{"formula": "LiBiO2", "sg": "R-3m", "xc": "PBE", "volume [Å³ per atom]": 14, "experimental value": "LiBiO2 (Ibam): volume = 14.51 Å³/atom (diffraction)"}
{"formula": "Ba3PbF8", "sg": "Pm-3m, #221", "xc": "SevenNet-0 (machine-learned potential)", "volume [Å³ per atom]": 20}
{"formula": "PbSiO4", "sg": "P21, #4", "xc": "MACE-MPA-0 (machine-learned potential)", "volume [Å³ per atom]": 16}
{"formula": "Si2CO6", "sg": "C2", "case": "-1.2% uniaxial strain along [010]", "xc": "MACE-MPA-0 (machine-learned potential)", "volume [Å³ per atom]": 11}
{"formula": "CdZnSeTe", "sg": "P3m1, #156", "case": "-1.5% uniaxial strain along [1-100]", "xc": "PET-MAD-S 1.6 (machine-learned potential)", "volume [Å³ per atom]": 29}
{"formula": "HfMoWTiO8", "sg": "Pm, #6", "xc": "AM05", "volume [Å³ per atom]": 11}
{"formula": "Mn2CO", "sg": "P-6m2, #187", "xc": "SevenNet-0 (machine-learned potential)", "volume [Å³ per atom]": 10}
{"formula": "Lu5Co19B6", "sg": "P6/mmm, #191", "xc": "PBE", "volume [Å³ per atom]": 12}